Within r2SCAN, lead tin mercury selenide (Pb2Sn2HgSe5) (Cm) is found to have an atomic volume of 28.5 Å³/atom.
RhPb2 (I4/mcm) was studied in PBEsol, where its atomic volume equals 21.6 Å³/atom. Measurements on it find a volume of 21.64 Å³/atom (diffraction).
MoNiAl2 (P4mm) was studied in r2SCAN, where its atomic volume equals 14.0 Å³/atom.
Within PBEsol, CaCu2Sn2 (C2/m) (-0.5% uniaxial strain along [001]) is found to have an atomic volume of 20.6 Å³/atom.
RbKZnSn (P21/m) was studied in r2SCAN, where its atomic volume equals 37.4 Å³/atom.
CsCl-type RuZr was studied in SevenNet-0 (machine-learned potential), where its atomic volume equals 17.7 Å³/atom. Experimentally, it has a volume of 17.16 Å³/atom (diffraction).
CsAgF5 (C2/m) was studied in r2SCAN+D3(BJ), where its atomic volume equals 17.5 Å³/atom.
sodium calcium lead bromide (Na2CaPbBr6) (R3) was studied in PBEsol, where its atomic volume equals 31.6 Å³/atom.